rutile (titanium dioxide) / PBE / calculated electronic band gap 1.79 eV; vs experiment: band gap = 3.0 eV (rutile)
Pb₂Se₂VO₈Cl (P2₁), 6 GPa / LDA / V/N 13.6 Å³/atom; vs experiment: Pb2Se2VO8Cl (P21) at ambient pressure: volume = 15.75 Å³/atom (293 K, diffraction)
Nb₂TaC₃ (C2/m), C2/m ordering, 39% unlike pairs / r2SCAN / crystal density 9.965 g/cm³ / mean NN distance 2.233 Å / cell parameter a 11.98 Å / b lattice parameter 3.107 Å / unit-cell parameter c 7.591 Å / conventional-cell β 108.1 °
LaYIn2O6 (P3m1), at 6 GPa / r2SCAN / CBM effective mass 0.36 m0
Sn₃CdO₄, 2D sheet, uniaxial ΔL/L0 = +1% along the in-plane direction orthogonal to a shortest lattice vector / PBEsol (remark: doubtful) / CBM effective mass 2.38 m0
Zn₃Cd₃S₅Se (Cm) / GLLB-SC / CBM effective mass 0.17 m0
Sn₅C₃Ge₂ (R3m) / PET-OMat-S (machine-learned potential) / V/N 21.4 Å³/atom
ZrBaTe₆ (Amm2), +0.75% equibiaxial strain in (001) / PBE+D3(BJ) / longest Zr–neighbour distance in the first coordination sphere 3.208 Å / lattice strain perpendicular to the (001) planes -0.418 %